DFT results

Q: What does PBEsol give for CdHgZn₂S₄ (P3m1) (under biaxial strain of +1% in the (101̄0) plane)?
A: The lattice constant c is 13.22 Å, the density is 5.350 g/cm³, the mean distance to the nearest neighbour is 2.381 Å, the shortest distance from Cd to its first shell of neighbours is 2.492 Å, the longest distance from Cd to its first shell of neighbours is 2.520 Å and the strain normal to the (10-10) plane is -1.034 %.

Q: What does PBE+D3 give for Se (P3121)?
A: The calculated smallest direct gap is 0.694 eV.
In the lab, it shows a smallest direct gap of 1.95 eV (at an unstated temperature).

Q: What does HSE06 give for tetragonal rutile stannic oxide (Pnnm starting model) (remark: doubtful: it includes the strain energy of another functional's geometry)?
A: The energy relative to the rutile structure is -0.06 meV/atom.

Task: estimate the SevenNet-l3i5+D3(BJ) (machine-learned potential) result for SnPtS₂Se₂ (P3m1) (+2.25% [112̄0]/[0001] shear strain).
Answer: energy relative to the unstrained cell 0.712 meV/atom and shear stress 0.488 GPa

Task: estimate the LDA result for Co₂Cu₂InGa (P6̄m2).
Answer: calculated band gap 0.00 eV

Q: What does PET-MAD-S 1.6 (machine-learned potential) give for GeSb₂S₄ (I4̄m2) (remark: doubtful: it includes the strain energy of another functional's geometry)?
A: The energy of formation is -0.15 eV per atom.

Task: estimate the CHGNet 0.3.0 (machine-learned potential) result for CoGe (Pm-3m).
Answer: bulk modulus 237 GPa

Q: What does PET-OMat-S (machine-learned potential) give for Cd₂Be₃S₄Te (R3m)?
A: The shear modulus (Hill average) is 25.22 GPa, the Young's modulus (Hill average) is 66.28 GPa, the elastic constant C11 is 79.00 GPa, the elastic constant C12 is 37.16 GPa, the elastic constant C13 is 44.77 GPa and the elastic constant C33 is 150.2 GPa.

Task: estimate the rev-vdW-DF2 result for alpha-molybdic oxide (uniaxial strain ε = +2% along [100]).
Answer: energy relative to the unstrained cell 0.038 meV/atom and uniaxial stress, positive in tension 0.452 GPa

Q: What does PBEsol give for yttrium disilicide (YSi₂) (P6/mmm) (under biaxial strain of +1% in the (0001) plane) (remark: without LO-TO splitting)?
A: The top optical phonon is 395 cm⁻¹.

Task: estimate the MACE-MPA-0 (machine-learned potential) result for CuIn₃ (Immm).
Answer: energy of formation 0.06 eV per atom

Q: What does PBEsol give for SrScIr₄ (F4̄3m) (under biaxial strain of +4.5% in the (001) plane)?
A: The density is 13.85 g/cm³, the mean distance to the nearest neighbour is 2.720 Å, the shortest distance from Sr to its first shell of neighbours is 3.114 Å, the longest distance from Sr to its first shell of neighbours is 3.282 Å and the strain normal to the (001) plane is -5.750 %.

Q: What does r2SCAN give for NbWSi₄ (Amm2) (under biaxial strain of +2.4% in the (010) plane)?
A: The longest distance from Si to its first shell of neighbours is 3.254 Å and the strain normal to the (010) plane is -1.925 %.

Task: estimate the PBE result for IrCuAl6 (P-6m2) (at 5 GPa).
Answer: change in volume -4.019 %

Q: What does revTPSS give for CuAl₃ (P4/mmm)?
A: The density of states within about 0.2 eV of the Fermi level is 0.296 states/eV per atom and the mean Fermi velocity is 11.03 10⁵ m/s.

Q: What does PBEsol give for Ta2O5 (Cmmm)?
A: The volume is 13.8 Å³ per atom.
As measured, Ta2O5 (Pmmm) has a volume of 12.73 Å³/atom (diffraction).